DFT results

In the lab, Ba3MgO9Sb2 (P63/mmc) shows a volume of 14.21 Å³/atom (diffraction). Within DFT-HSE06, Ba3MgO9Sb2 in P63/mmc is found to have a volume of 14 Å³/atom.
Within r2SCAN0, BaH2 in Pnma is found to have a calculated least direct gap of 5.44 eV.
When MnSi (P213) is measured, the volume is 11.82 Å³/atom (diffraction). B20 MnSi in P213 was studied in revPBE, where its volume equals 12 Å³/atom.
Experimentally, SrB4O7 (Pmn21) has a volume of 8.37 Å³/atom (diffraction). SrB4O7 in Pmn21 was studied in DFT-PBE, where its volume equals 9 Å³/atom.
Within r2SCAN+rVV10, Ag2I3O11V in Pbca is found to have a formation energy of -0.8 eV/atom.
BaIn2La2Se7 in Pbam (based on the r²SCAN-rVV10 crystal structure) was studied in HSE06 with spin-orbit coupling, where its calculated least direct gap equals 1.47 eV.
wolframite-type MgMoO4 was studied in BLYP, where its electronic permittivity equals 4.71.
Experimentally, SiZr (Pnma) has a formation enthalpy of -0.802 eV/atom (FeB type, 298 K). alpha-SiZr was studied in PET-OMat (a learned potential that was trained on PBE), at its own relaxed structure and not DFT's, where its formation energy equals -0.9 eV/atom.